Computed values

1. CHf2N6Zr5 (space group Cm, No. 8): r2SCAN D(E) averaged from about 0.4 eV below to about 0.4 eV above EF 0.282 states/eV per atom
2. ordered Sn0.5Ge0.5AlO3 (space group R3, No. 146): WC calculated Eg^dir 1.911 eV
3. ScBi2FeO6 (space group R3), +1% biaxial strain in the (0001) plane: PBE volume 13.8 Å³/atom
4. S2Zr (space group P-3m1, No. 164), at 3 GPa: PBE+D3(BJ) bulk elastic modulus 61 GPa; vs measured: S2Zr (P-3m1): bulk modulus = 32.7 GPa (powder, synchrotron XRD without pressure medium)
5. ordered Ba0.5Sr0.5TiO3 (space group P4/mmm, No. 123), ordered P4/mmm structure with 67% unlike-atom pairs: PET-OMat-S (machine-learned potential) volume 12.7 Å³/atom
6. Ba2Cu3LaO7 (space group Pmmm, No. 47), +1.5% equibiaxial strain in (001): PBE (remark: doubtful) D(E) averaged from about 0.4 eV below to about 0.4 eV above EF 0.397 states/eV per atom
7. GeTi (space group F-43m, No. 216): SevenNet-l3i5 (machine-learned potential) volume 25.8 Å³/atom
8. ordered Mg0.5Zn0.5Te (space group P3m1, No. 156): PBEsol (remark: without LO-TO splitting) highest phonon wavenumber at q = 0 (without LO–TO splitting) 264 cm⁻¹